Within r2SCAN+D3(BJ)-ATM, Sc3Ru2Ga (P4/mmm) is found to have a V/N of 17.0 Å³ per atom.
Within r2SCAN+D4, C9H6AuClN3PS3 (P-1) (at 6 GPa) is found to have a V/N of 11.0 Å³ per atom. Experimentally, C9H6AuClN3PS3 (P-1) at ambient pressure has a volume of 14.09 Å³/atom (100 K, diffraction).